Q: What does DFT (PBE) give for YCrO3 in Pnma (spins alternating (010) planes)?
A: The volume is 11.1 Å^3/atom.

Q: What does r2SCAN meta-GGA give for the Co-Ir-Ni compound Co₆IrNi in P-6m2?
A: The formation energy is -0.01 eV atom⁻¹.

Task: estimate the GW (G₀W₀@PBEsol) result for yttrium indium nitride (YInN₂) in P4/nmm.
Answer: calculated direct gap E_g,dir 1.401 eV

Task: estimate the PBE+D4 result for Cs₂CaH₂Cl₂ in P4/mmm.
Answer: formation energy -1.36 eV atom⁻¹

Measurements on HfO2 (P21/c) find a smallest direct gap of 5.61 eV (monoclinic, powder, 300 K, diffuse reflectance).
Task: estimate the DFT (PBEsol) result for monoclinic HfO₂.
Answer: calculated direct gap E_g,dir 4.040 eV

Q: What does revPBE give for a 2D sheet of NiSbS₃?
A: The VBM depth below vacuum is 4.88 eV.

Q: What does PBE+U give for lithium manganese fluoride (Li₁₀Mn₃F₁₆) in R-3m?
A: The maximum site-projected spin moment is 4.640 Bohr magnetons.

Task: estimate the DFT (PBE) result for Cd₂PCl in R-3m.
Answer: volume 23.1 Å^3/atom

Task: estimate the DFT (PBEsol) result for the Pd-Fe-Co-Ni compound PdFeCoNi in Pmm2.
Answer: volume 11.8 Å^3/atom

Q: What does HSE06@PBE give for B₂AlAs₃ in Imm2?
A: The calculated band gap is 1.13 eV.

When ZrSiO4 (I41/amd) at ambient pressure is measured, the volume is 10.90 Å³/atom (diffraction).
Q: What does PET-OMat-S (machine-learned potential) give for ZrSiO₄ in F-43m (at 5 gigapascals)?
A: The volume is 22.7 Å^3/atom.

Q: What does PW91 give for scandium gallium nitride (ScGaN₂) in Pmmn?
A: The calculated band gap is 1.49 eV.